Simulation summary

cubic MgSiF₆ (space group Fm3̄m); hybrid DFT (HSE06); calculated E_g^dir 10.02 eV
tetragonal Ca₅Ag₃ (space group I4/mcm); r²SCAN+rVV10; total magnetic moment per atom 0.00 Bohr magnetons per atom
hexagonal Sc₂Fe₃Co(101̄1) slab (space group P6₃/mmc); DFT (r2SCAN); work function φ 3.30 eV
rhombohedral Zn₄Ti₃Ge₃O₁₆ (space group R32); DFT (r2SCAN); enthalpy of formation -2.29 eV/atom
K8Ba3PbIr4O16 (space group Fmm2); harmonic phonons (r²SCAN, with PBEsol+U's Born charges); r2SCAN-calculated lowest optical vibrational frequency at Γ (minus sign for imaginary modes) 27 cm^-1; largest vibrational wavenumber at the Brillouin-zone centre (r2SCAN, LO shift omitted) 749 cm^-1; DFT (r2SCAN) frequency of the lowest-lying period-doubling lattice mode (imaginary taken as negative) 21 cm^-1; wavenumber of the largest imaginary mode at the r²SCAN level (written as negative, 0 if absent) 0 cm^-1; max. phonon freq. (r2SCAN) 749 cm^-1; average phonon frequency (r2SCAN) 249 cm^-1
rhombohedral Ta₅Sn₂C₄ (space group R3̄m); DFT (r2SCAN); calculated density 13.00 g/cm^3; cohesive energy 7.43 eV/atom; DOS at the Fermi level 0.349 per eV per atom
Cu2CdGe5S12 (space group I-4); DFT (r2SCAN); enthalpy of formation -0.42 eV/atom
orthorhombic MnO₂ (space group Pbca); r²SCAN, quasi-harmonic to first order; α_V/3 at 300 K (r2SCAN) 4.8 10⁻⁶/K; mean α_L (r²SCAN, 300–1000 K) 6.4 10⁻⁶/K; thermodynamic Gruneisen parameter γ_th at T = 300 K from the r2SCAN meta-GGA 1.00; (∂P/∂T)_V at 300 K (r2SCAN) 3.01 MPa/K [measured: MnO2 (P42/mnm): linear thermal expansion coefficient 8.53 10⁻⁶/K (powder, 298 to 673 K, high-temperature in situ X-ray diffraction in air)]